Calculated properties

* Fe2InSi (P4/mmm, tetragonal): PBEsol+DMFT maximum dynamically screened moment of a d shell in the paramagnetic state 0.551 μ_B, max. instantaneous d moment 1.746 μ_B, quasiparticle mass renormalization 1.692
* MgSb2 (Cmce): SevenNet-l3i5 (machine-learned potential) polycrystalline shear modulus in the Voigt-Reuss-Hill approximation 15.00 GPa, isotropic Young's modulus in the Voigt–Reuss–Hill (VRH) scheme 40.11 GPa, isotropic Poisson ratio (VRH) 0.337, longitudinal sound speed in the polycrystalline material 3.444 km/s, vt (polycrystal) 1.707 km/s, θD from elastic constants 186.1 K
* RhPtCu2Al2 (Fmm2): PBEsol V/N 14.0 Å3/atom
* Ba2MnTeO6 (P4/mmm, tetragonal), ordered, space group P4/mmm, 33% unlike pairs: HSE06 electronic density of states near the Fermi level (within about 0.4 eV) 0.086 states/eV per atom, spin polarisation near the Fermi level 34.71 %, highest spin magnetic moment among all atomic sites 3.808 μ_B; vs measured: Ba2MnTeO6 (Fm-3m): ordered moment = 4.34 μB (for Mn, 2.1 K, neutron powder diffraction)
* Cd4S3Te (Cmmm, orthorhombic): PET-MAD-S 1.6 (machine-learned potential) bulk modulus B 70 GPa
* RhPt5Ni4 (P4/mmm, tetragonal): HSE06 calculated VBM–CBM gap 0.00 eV
* HfTi3C2N2 (Pmmm), +1% biaxial strain in the (001) plane, other dimensions held: MACE-MPA-0 (machine-learned potential) strain energy Es 4.374 meV per atom, avg. in-plane stress (+ = tension) 6.500 GPa
* PtAg3 (Pm-3m): r²SCAN V/N 16.7 Å3/atom
* Lu3AlO6 (R3, rhombohedral), external pressure of 9 GPa: B3LYP calculated VBM–CBM gap 6.58 eV
* La2FeAlO6 (C2/m, monoclinic): PBEsol enthalpy of formation -2.94 eV atom⁻¹
* C2Cl3N (P21/c, monoclinic), external pressure of 1.5 GPa: HISS+SOC electron band mass 1.40 m0
* Mg3ZnHf4Co6 (Pm, monoclinic): PET-OMat-S (machine-learned potential) V/N 16.0 Å3/atom